Calculated properties

PBEsol gives HgMn3SSeTe2 in #156 a volume of 27 Å³ per atom. PET-MAD-S 1.6 (machine-learned potential) predicts that HfO8TiZr2 in #121 (+0.8% uniaxial strain parallel to [001]) has a volume of 11 Å³ per atom. MACE-MPA-0 (machine-learned potential) gives GaPTa in #189 (+1.5% uniaxial strain parallel to [0001]) a volume of 16 Å³ per atom. rev-vdW-DF2 predicts that Pb2SiC in Pmm2 (-1.2% uniaxial strain along [001]) has a volume of 23 Å³ per atom. r²SCAN+D3(BJ) gives TaNbW2Se8 in Pmm2 (-3.6% biaxial strain in the (010) plane) a volume of 20 Å³ per atom. rev-vdW-DF2 gives STeW in #160 (pressure: 2 GPa) a volume of 21 Å³ per atom. r2SCAN predicts that NbWCN in Pmm2 (-4.5% biaxial strain in the (010) plane) has a volume of 10 Å³ per atom. PBEsol gives full-Heusler AlRu2Ti a volume of 14 Å³ per atom. Stillinger-Weber (force field) gives wurtzite CdS in P63mc (+1% biaxial strain in the (10-10) plane) a volume of 25 Å³ per atom. In experiments on unstrained CdS (P63mc), the volume is 25.12 Å³/atom (diffraction). TPSS gives Bi2Sb2SeTe5 in #6 a volume of 34 Å³ per atom. PBE predicts that C4Ge2Si5Sn in #156 has a volume of 15 Å³ per atom. LDA predicts that Al3As2Sb in I-4m2 has a volume of 24 Å³ per atom. PET-OMat-S+D3(BJ) (machine-learned potential) predicts that CuBr-IV in P4/nmm (+0.75% biaxial strain in the (001) plane) has a volume of 21 Å³ per atom. When unstrained CuBr (F-43m) is measured, the volume is 23.09 Å³/atom (diffraction). PBEsol gives Zr4Co2In5 in P2/m a volume of 20 Å³ per atom. MACE-MPA-0 (machine-learned potential) gives BaNbO2P in #123 a volume of 18 Å³ per atom. MACE-MPA-0+D3(BJ) (machine-learned potential) gives F4Pb in #139 (pressure: 8 GPa) a volume of 13 Å³ per atom. In the lab, F4Pb (I4/mmm) at ambient pressure shows a volume of 14.48 Å³/atom (diffraction). PBE+D3(BJ) gives AsBInSb in #160 a volume of 23 Å³ per atom. PBE gives Br2Fe in #136 (remark: not the ground state) a volume of 25 Å³ per atom. In the lab, Br2Fe (P-3m1) shows a volume of 25.63 Å³/atom (293 K, diffraction). MACE-MPA-0+D3(BJ) (machine-learned potential) gives O6Sn5Zn in #8 (pressure: 10 GPa) a volume of 14 Å³ per atom. PBE predicts that B2CoFe3 in #42 (+1.6% uniaxial strain parallel to [010]) has a volume of 9 Å³ per atom. MACE-MPA-0 (machine-learned potential) predicts that Ti4In2CN in P-3m1 has a volume of 15 Å³ per atom. PBE predicts that SiTi in #225 ((001) biaxial strain, ε = -0.5%) has a volume of 16 Å³ per atom. MACE-MPA-0 (machine-learned potential) gives Al2InO6Sc in #155 (ordering with R32 symmetry, 100% of pairs unlike) a volume of 11 Å³ per atom. PBE predicts that C2SiZr in #186 has a volume of 13 Å³ per atom.